DFT results

- La2MgZnSe5 (Cmc21, #36): r²SCAN volume 24.5 Å³ per atom
- Fr2LiDyI6 (Fm-3m): r2SCAN+rVV10 volume 42.0 Å³ per atom
- SrLa3Fe (Pm-3m): r²SCAN volume 36.7 Å³ per atom
- Nb2AlB6 (P6/mmm, #191): r²SCAN volume 9.0 Å³ per atom
- Mo3FeRh6 (P21/m): r²SCAN volume 14.0 Å³ per atom
- C7H11NO4 (P21, #4): r2SCAN+rVV10 volume 7.7 Å³ per atom [observed: volume = 8.09 Å³/atom (100 K, diffraction)]
- Li2GeAs2 (P21/c, #14): r²SCAN volume 20.8 Å³ per atom
- TaNbMn4 (P-3m1, #164): r²SCAN volume 14.5 Å³ per atom
- Ag2MnF6 (C2/m): r2SCAN+U volume 13.5 Å³ per atom
- Ti2FePdSb2 (I-42d): r²SCAN volume 18.3 Å³ per atom
- ZrCuAu (P-6m2, #187): r²SCAN volume 16.9 Å³ per atom
- ScCoSb (F-43m, #216): r²SCAN volume 18.9 Å³ per atom
- Rb2CoBr4 (Pnma, #62): r2SCAN+U+rVV10 volume 34.1 Å³ per atom [observed: volume = 35.06 Å³/atom (200 K, diffraction)]
- SrIrF6 (C2/m): r²SCAN volume 13.3 Å³ per atom
- RhPt4Zn5 (P4/mmm): r²SCAN volume 13.9 Å³ per atom
- Pt5Ag3 (Amm2): r²SCAN volume 15.9 Å³ per atom
- TaCoRhZn (F-43m, #216): r²SCAN volume 13.9 Å³ per atom
- Sr2AuGa3 (Pmm2, #25): r²SCAN volume 25.6 Å³ per atom
- AuGeTe (P21/c, #14): r2SCAN+rVV10 volume 24.8 Å³ per atom
- Y3Al4Sn2 (P-62m, #189): r²SCAN volume 22.5 Å³ per atom
- Rb3CaV2O8 (C2/m, #12): r²SCAN volume 17.2 Å³ per atom
- Sr2GaAl2 (C2/m, #12): r²SCAN volume 29.2 Å³ per atom
- Hg3Sb2Br2 (P-1, #2): r2SCAN+rVV10 volume 33.6 Å³ per atom
- BaCa2MgTe4 (Cmcm): r2SCAN+rVV10 volume 34.2 Å³ per atom
- Ba2PtO4 (I41/acd, #142): r²SCAN volume 15.7 Å³ per atom
- ScMg3Pt4 (Pmma, #51): r²SCAN volume 16.1 Å³ per atom
- ZrNiBN (P4/nmm, #129): r²SCAN volume 10.2 Å³ per atom
- Co2RhBr8 (C2/m, #12): r2SCAN+U+rVV10 volume 27.5 Å³ per atom
- Zr2Ti3Ga4 (P21/c, #14): r²SCAN volume 17.6 Å³ per atom
- YPu2I6 (C2/m, #12): r2SCAN+rVV10 volume 37.9 Å³ per atom
- Nb10Mo (C2/m): r²SCAN volume 17.8 Å³ per atom
- CaCoRuB2 (I-4m2): r²SCAN volume 14.0 Å³ per atom